Cl₂PbTeTl₂ (I4/mmm, #139)
functional: HSE06 with spin-orbit coupling where it matters
CBM effective mass: 0.13 m_e

CPTa₂ (101̄1) (P6₃/mmc, #194)
functional: DFT (r2SCAN)
surface formation energy: 2.19 J/m2

tetragonal scheelite BiO₄V
functional: r2SCAN+U
computed VBM–CBM gap: 2.45 eV

AuScS2 (R-3m)
functional: DFT (r2SCAN)
G: 19 GPa
Young's modulus: 51 GPa

Ca₃Hg₃Sb₄ (I4̄3d, #220)
functional: DFT (r2SCAN)
total magnetic moment per atom: 0.00 μ_B/atom

MgO₂Zn (Cmmm, #65)
functional: DFT (r2SCAN)
cell volume per atom: 12.3 Å³ per atom

GaAlO3 (R3c)
functional: hybrid DFT (HSE06)
computed VBM–CBM gap: 5.88 eV
experimental value: GaAlO3 (alloy, R-3c): band gap = 6.45 eV (film, XPS energy-loss onset)

Sn4Te3Se (Pm)
functional: r2SCAN+rVV10
K0: 27 GPa

O₈S₂Si (P3̄, #147)
functional: HSE06 with spin-orbit coupling where it matters, at 300 K
hole density-of-states effective mass (HSE06): 6.09 m_e

FeInLi₂O₄ (I4̄m2, #119)
functional: r2SCAN+U
formation enthalpy: -1.96 eV/atom

AlAs₃Ga₂ (Cmc2₁, #36)
functional: HSEsol
computed VBM–CBM gap: 1.77 eV

MoO₆TiZn (R3, #146)
functional: hybrid DFT (HSE06)
static k value: 21.7